First-principles data

We ran hybrid DFT (HSE06) on AgAuCl4 (silver tetrachloroaurate) in C2/c and found that its computed direct gap Eg^dir is 1.78 eV, its computed band gap including spin-orbit coupling is 1.83 eV and its computed smallest same-k valence-to-conduction gap with SOC is 1.83 eV.

When C8H13F2N3O3S in P21 is calculated with hybrid DFT (HSE06), the computed direct gap Eg^dir is 4.12 eV and the computed band gap including spin-orbit coupling is 4.12 eV.

We ran DFT (r2SCAN) on K2La2IrO7 (potassium lanthanum iridium oxide) in R-3c and found that its computed direct gap Eg^dir is 1.06 eV and its computed band gap including spin-orbit coupling is 0.90 eV.

When Cs2MgI2Br2 in I4/mmm is calculated with hybrid DFT (HSE06), the computed direct gap Eg^dir is 4.42 eV, the computed band gap including spin-orbit coupling is 3.82 eV and the computed smallest same-k valence-to-conduction gap with SOC is 4.09 eV.

When fluorite ceric oxide is calculated with hybrid DFT (HSE06), the computed direct gap Eg^dir is 3.67 eV and the computed band gap including spin-orbit coupling is 3.44 eV. When CeO2 (Fm-3m) is measured, the smallest direct gap is 3.37 eV (fluorite, powder, diffuse reflectance) and the band gap is 3.25 eV (fluorite, powder, diffuse reflectance).

When LaAcInN3 (lanthanum actinium indium nitride) in P21/m is calculated with DFT (r2SCAN), the computed direct gap Eg^dir is 1.29 eV and the computed band gap including spin-orbit coupling is 1.25 eV.

When NiP2O6 (nickel(II) metaphosphate) in C2/c is calculated with hybrid DFT (HSE06), the computed direct gap Eg^dir is 5.95 eV.

We ran r2SCAN+rVV10 on Sr5Al2Sb6 in Pnma and found that its computed direct gap Eg^dir is 1.10 eV and its computed band gap including spin-orbit coupling is 1.00 eV.

We ran hybrid DFT (HSE06) on Sr2PtTiO6 (strontium platinum titanium oxide) in I4/m and found that its computed direct gap Eg^dir is 2.60 eV, its computed band gap including spin-orbit coupling is 2.48 eV and its computed smallest same-k valence-to-conduction gap with SOC is 2.52 eV.

When Nb2Pd3Se8 (niobium palladium selenide) in Pbam is calculated with hybrid DFT (HSE06), the computed direct gap Eg^dir is 1.08 eV and the computed band gap including spin-orbit coupling is 1.01 eV.

We ran r2SCAN+rVV10 on Mg(BC4N4)2·6H2O in P-1 and found that its computed direct gap Eg^dir is 5.74 eV.

We ran hybrid DFT (HSE06) on KYbMo2O8 (potassium ytterbium molybdenum oxide) in Pbcn and found that its computed direct gap Eg^dir is 4.39 eV.

When Na2W2O7 (disodium ditungstate) in Cmc21 is calculated with hybrid DFT (HSE06), the computed direct gap Eg^dir is 3.85 eV, the computed band gap including spin-orbit coupling is 3.53 eV and the computed smallest same-k valence-to-conduction gap with SOC is 3.80 eV.

We ran r2SCAN+U on Li5CuP3O11 in P-1 and found that its computed direct gap Eg^dir is 2.45 eV.

When C16H12AgClN2O4S in P-1 is calculated with hybrid DFT (HSE06), the computed direct gap Eg^dir is 3.79 eV and the computed band gap including spin-orbit coupling is 3.75 eV.

We ran hybrid DFT (HSE06) on K2Sr2PuO6 (potassium strontium plutonium oxide) in C2/m and found that its computed direct gap Eg^dir is 2.71 eV.